DFT results

When Sc5Ga7O18 (P31m) is calculated with r²SCAN, the heat of formation is -2.80 eV per atom. We ran r²SCAN on the (11-22) face of Ta$_6$CN$_2$ (P-31m) and found that its specific surface energy is 3.22 J/m². When Mg-doped CuGaO$_2$ (10^20.7 cm⁻³) grown at 630 °C with an anion share of 0.6 and a Cu share of 1 is calculated with VASP (PBEsol), the log10 p (cm^-3) is 19.57, the acceptor ionization energy is 0.452 eV and the base-10 logarithm of the compensating charge per cubic centimeter is 14.56. When the (110) face of intermetallic YIr (Cmcm) is calculated with r2SCAN+rVV10, the specific surface energy is 1.70 J/m². When SiC: 4H-SiC with 1 Al and 2 C added, and 2 Si removed, in charge state −1, structure 5d4767 is calculated with our DFT code (PBEsol), the net change in energy since the start is -2.80 eV. When SrCa3CdF10 (Cm) is calculated with r2SCAN+rVV10, the heat of formation is -3.92 eV per atom. We ran GGA-PBE on RePt2 (I4/mmm) and found that its average volume per atom is 15.3 Å3/atom. When LaMgSi (P4/nmm) is calculated with r²SCAN, the ρ$_{calc}$ is 4.35 g/cm3, the energy above the convex hull of competing phases is 22 meV atom⁻¹, the E$_{coh}$ is 4.02 eV per atom and the density of states at the Fermi level is 0.29 per eV per atom. We ran r2SCAN+rVV10 on Pd2TlPb4Bi (Cc) and found that its average volume per atom is 25.7 Å3/atom. We ran r2SCAN+U on a neutral O vacancy in Ba2FeO4 (I4/mmm) (O-rich) and found that its defect formation energy is 1.37 eV. When 35 nm of Si with 4×10²⁰ cm⁻³ As on 4×10¹⁸ cm⁻³ B, after 0.001 s at 1220 °C is calculated with VASP (r2SCAN) with the Fermi model, the drive-in distance is 1.55 nm, the resistance per square is 196 Ω/sq, the dopant roll-off at the junction is 0.436 nm/decade and the electrically active impurity concentration at the surface is 17.5 10¹⁹ cm⁻³. We ran r²SCAN on Mg$_4$O$_3$Cl$_2$ (P-3m1) and found that its net spin moment is 0.00 μ_B/atom. We ran r²SCAN on Er3Pt2 (I4/mcm) and found that its ρ$_{calc}$ is 13.12 g/cm3, its energy above the convex hull of competing phases is 22 meV atom⁻¹ and its density of states at the Fermi level is 0.76 per eV per atom. When the (11-21) face of thorium ruthenium boride ThRu$_3$B$_2$ (P6/mmm) is calculated with RPBE, the non-dissociative N$_2$ adsorption energy with the RPBE functional is -0.81 eV and the final-state energy E$_{FS}$ for N$_2$ dissociation (adjacent fragments, RPBE) is -1.44 eV. We ran r2SCAN+rVV10 on Al(OH)$_2$Cl·2H$_2$O (C2/c) and found that its ρ$_{calc}$ is 1.81 g/cm3, its energy above the convex hull of competing phases is 8 meV atom⁻¹ and its E$_{coh}$ is 4.08 eV per atom. We ran GGA-PBE on the O-bridged Si dimer terminated by Cl (left) and F (right) and found that its strain and steric energy is 0.10 eV per dimer and its ionization potential (IP) is 5.95 eV. When the (0001) face of sodium copper antimonide NaCu$_4$Sb$_2$ (R-3m) is calculated with r²SCAN, the specific surface energy is 0.35 J/m². When the (10-14) face of TlBO$_3$ (R-3c) is calculated with HSE06, with the vacuum from r2SCAN+rVV10, the HSE06 ionization potential of the most stable surface is 7.91 eV and the electron affinity (EA) from the HSE06 hybrid functional is 5.60 eV. When TiGe$_2$N$_4$ (P-3m1) is calculated with r2SCAN+rVV10, the average volume per atom is 11.2 Å3/atom. We ran VASP (PBEsol with hybrid band edges) on 10^20 cm⁻³ Ga-doped Ge after growth at 900 °C in 10^0 bar of hydrogen followed by an anneal at 725 °C and found that its log10 p (cm^-3) is 20.00 and its common logarithm of the solubility per cubic centimeter is 20.67. We ran HSE on the copper tungsten sulfide Cu$_2$WS$_4$ (P-42m) and found that its calculated minimum vertical gap between the valence and conduction bands is 2.66 eV. We ran r²SCAN on SrHF (P4/nmm) and found that its position of the hole polaron level relative to the valence band edge is 3.54 eV and its energy gain upon hole self-trapping is 0.54 eV. We ran r²SCAN on scheelite CaCrO$_4$ and found that its average volume per atom is 12.3 Å3/atom. In the lab, CaCrO4 (I41/amd) shows a volume of 13.89 Å³/atom (diffraction). When 1200 °C-grown Si with 10^17.25/cm³ Ga doping is calculated with our DFT code (r2SCAN) (remark: an upper limit), the base-10 logarithm of the compensating charge per cubic centimeter is 12. When Ir$_6$Sn$_3$Ge$_2$B$_2$ (P-62m) is calculated with r²SCAN, the average volume per atom is 15.9 Å3/atom. When the (001) face of gallium zirconium selenide GaZrSe (I4/mmm) is calculated with r2SCAN+rVV10, the specific surface energy is 0.63 J/m². We ran r²SCAN on H$_{i}$ in intermetallic Y$_2$NiGa (Amm2) and found that its H–host binding energy for a single guest atom is 0.85 eV, its V(host + one H atom) − V(host) is 2.9 Å^3 and its change in total magnetic moment of the cell on adding one H atom is 0.00 μ_B. When intermetallic LiPt (P-6m2) is calculated with r²SCAN, the heat of formation is -0.64 eV per atom. We ran r2SCAN+rVV10 on KPt3 (Pm-3m) (no spin) and found that its average volume per atom is 17.1 Å3/atom. When GaSb:Zn ([Zn] = 10^18.8 cm⁻³, growth temperature 400 °C, anion share 0.6) is calculated with VASP (PBEsol with hybrid band edges), the log10 p (cm^-3) is 18.80, the base-10 logarithm of the compensating charge per cubic centimeter is 13.15, the common logarithm of the solubility per cubic centimeter is 20.01 and the supersaturation expressed as a chemical potential difference is -0.399 eV. We ran HSE (33% exact exchange) defect energies in mass action on AlAs with an InAs content of 20%, doped with 10^19.15 Cd atoms/cm³ and 10^18.7 Te atoms/cm³, after growth at 900 °C with anion share 0.73 and found that its log10 p (cm^-3) is 17.52, its common logarithm of the solubility per cubic centimeter is 19.24 and its supersaturation expressed as a chemical potential difference is -0.0426 eV. When Rb$_2$SbF$_5$ (Cmcm) is calculated with r²SCAN, the position of the hole polaron level relative to the valence band edge is 3.11 eV and the energy gain upon hole self-trapping is 1.41 eV.